compound; symmetry; case; experiment; functional; remark; result
Co2FeSi; Fm-3m; -; ordered moment 2.6 μB (L2_1 full Heusler, for Fe, 300 K, XMCD at L2); GGA-PBE; -; largest spin moment on one atom 2.822 μB
Zr2TiC3; Immm; (001) surface, 4.9 Å film; -; GGA-PBEsol; doubtful: it includes the strain energy of another functional's geometry; surface energy 3.5 J/m²
Lu₂YBi₃O₉; P31m, #157; -; -; GGA-PBE; doubtful: the cell and its end members may not have kept one structure; energy of mixing from BiYO3 and BiLuO3 in the P3m1 structure 0.548 meV/atom
Bi₂Te₃; -; neutral V_Te (6-fold site) in a sheet, 35-atom simulation cell; -; GGA-PBEsol; -; "height between the outermost atoms 7.501 Å; mean outward shift of the defect site's first shell of neighbours -0.135 Å; largest shift of a host atom 0.146 Å"
Sn₂AuNi(11-20) surface; P-3m1, #164; 10.4-Å-thick slab; -; rSCAN; -; density of states within about 0.2 eV of the Fermi level 0.578 states/eV per atom
marcasite-type OsP₂(010) surface; -; 11.8-Å-thick slab; -; GGA-PBE; doubtful: it includes the strain energy of another functional's geometry; surface energy 1.9 J/m²
wurtzite AlN; P63mc; neutral Al interstitial, under +1% of biaxial strain in the (0001) plane, 36-atom cell; -; AM05; doubtful; "net spin moment of the cell 0.169 μB; largest spin moment on one atom 0.014 μB"
NiPd₂PtSi₄; Pm, #6; -; -; GGA-PBEsol; -; density of states within about 0.4 eV of the Fermi level 0.267 states/eV per atom
GeSi₂N₄(010) surface; P2₁/m, #11; 4.4-Å-thick slab; -; HSE06@PBE; -; electron affinity 4.9 eV
ordered Hf₀.₅Zr₀.₅O₂(100) surface; P2₁, #4; 10.1-Å-thick slab; -; HSE06 hybrid DFT; -; electron affinity 3.2 eV
GeBi₂Te₄; R-3m, #166; nanosheet, 2-layer stack; -; GGA-PBEsol; -; ionization potential 4.9 eV
ordered Ge₀.₁₂₅Si₀.₈₇₅; P-43m, #215; -; -; mBJ; -; "theoretical widest gap near the Fermi level 1.098 eV; theoretical gap between filled and empty levels 1.098 eV"